DFT results

Formula, Symmetry, Functional, Remark, Result, experimental value
tetragonal LiCr2F6, P4_2/mmc, r2SCAN+U, the magnetic order is undecided, magnetic moment 0.0 μB per atom, -
monoclinic Rb2Pt3O8, C2/m, r2SCAN, the magnetic order is undecided, largest atomic moment 0.22 μB; magnetisation 0.00 T; size of the spin polarisation at Fermi level 0.0 %; lead of parallel spins over the best other order -1 meV per magnetic atom, -
orthorhombic barium thorate, Imma, PBE0, -, volume 18 Å³ per atom, BaThO3 (Pm-3m): volume = 17.98 Å³/atom (diffraction)
monoclinic Rb3Co3F14, C2/m, r2SCAN+U, the magnetic order is undecided, magnetic moment 0.3 μB per atom, -
orthorhombic ordered Cs1.5KNa0.5Sb, Pmn2_1, PBE, -, volume 48 Å³ per atom, -
K3AlH6, Fm-3m, HSE06, -, theoretical least direct gap 4.30 eV; density 1.63 g/cm³; energy above competing phases 17 meV/atom, -
tetragonal vanadium dioxide, P4/nmm, r2SCAN, -, density 4.42 g/cm³; cohesive energy 5.95 eV/atom, VO2 (P21/c): density = 4.65 g/cm³; VO2 (P21/c): cohesive energy = 5.96 eV per atom (heats of formation)
AgCu3I4, P-43m, r2SCAN+rVV10, -, volume 27 Å³ per atom, -
orthorhombic RbGaH2, Cmcm, HSE06, -, theoretical band gap 1.6 eV, -
Gd2ReB6, Pmma, PBE, -, largest atomic moment 6.89 μB; magnetisation 1.58 T; size of the spin polarisation at Fermi level 7 %; lead of parallel spins over the best other order 12 meV per magnetic atom, -
tetragonal BaAg2Ge2, I4/mmm, PBEsol, -, density 7.48 g/cm³; states at Fermi level 0.35 per eV per atom, -
FeTaV2O8, Imm2, r2SCAN+U, the magnetic order is undecided, magnetic moment 0.2 μB per atom, -